Computed values

Calculations on a (11-20) slab of wurtzite AlSb [P63mc] (8.7 Å film) with DFT (r2SCAN) yield an E_surf of 0.58 J m-2.
With PBE+D3(BJ), we obtain for a neutral Al vacancy defect in cubic Ga3AlN4 [P-43m] (32-atom cell) a total spin moment per cell of 3 μB and a highest spin moment of any atom of 0.693 μB.
Experiment gives ZrN (Fm-3m) a volume of 11.99 Å³/atom (diffraction). With DFT (PBE), we obtain for orthorhombic ZrN [Immm] a V/N of 12.1 Å3/atom.
With DFT (PBEsol), we obtain for Cl substituting for S in Rh3Pb2S2 [R-3m] (1 in 8) a DOS within ~0.4 eV of E_F of 0.510 states/eV per atom.
Calculations on monoclinic Au4AsP5 [Cm] with DFT (PBEsol) yield a V/N of 19.0 Å3/atom.
Calculations on a (001) slab of tetragonal ScInN2 [I41/amd] (6.8 Å film) with optB86b-vdW (remark: doubtful: it includes the strain energy of another functional's geometry) yield an E_surf of 1.22 J m-2.
With MACE-MPA-0 (machine-learned potential), we obtain for a neutral S-on-Se antisite defect in orthorhombic Cd3ZnS3Se [Ima2] (32-atom cell, from the pure elements) a defect formation energy of -0.09 eV.
With DFT (PBE), we obtain for orthorhombic Pb4SnSeS4 [Imm2] a mass per unit volume of 7.054 g/cm^3, an average distance from each atom to its closest neighbor of 2.961 Å, a unit-cell edge length a of 4.247 Å, a cell parameter along the b axis of 6.015 Å, a lattice parameter c of 21.28 Å and a S–neighbour distance averaged over the 6 closest atoms of 2.998 Å.
Calculations on a neutral interstitial Li atom in tetragonal Hf3ZrO8 [I-42m] (24-atom cell) with HSE06@PBE yield a calculated width of the largest electronic gap close to E_F of 4.784 eV, a calculated energy gap between occupied and unoccupied states of 0.786 eV, a total spin moment per cell of 0.999 μB and a highest spin moment of any atom of 0.160 μB.
Calculations on a (10-10) slab of rhombohedral PdAu [R-3m] (5.7 Å film) with revPBE yield a DOS within ~0.2 eV of E_F of 0.880 states/eV per atom.
Calculations on a (010) slab of sinoite (Si2N2O) (11.0 Å film) with DFT (PBE) yield a calculated direct band gap of 3.276 eV.
With DFT-LDA, we obtain for rhombohedral B2CTe [R3m] a DOS within ~0.4 eV of E_F of 0.202 states/eV per atom.
Calculations on GeCSi10 [Cm] with DFT (PBE) yield a V/N of 18.9 Å3/atom.
Calculations on a neutral Si vacancy defect in monoclinic LuScSi2O7 [C2] (33-atom cell) with DFT (PBEsol) yield a mean outward displacement of first-shell atoms from the defect site of 0.145 Å and a largest displacement of a host atom of 0.621 Å.
With TPSS, we obtain for Si-site Mn (site 1 of 3) in trigonal Ge4Si3C [P3m1] (8.33% Mn) a DOS within ~0.4 eV of E_F of 0.144 states/eV per atom, an electron spin polarization in an energy window around E_F of 18.35 %, a total spin moment per cell of 3.466 μB and a highest spin moment of any atom of 3.226 μB.
Calculations on the (11-20) surface of GaAlSb2 [P3m1] (11.0 Å film) with r2SCAN+rVV10 yield an electron affinity of 3.93 eV.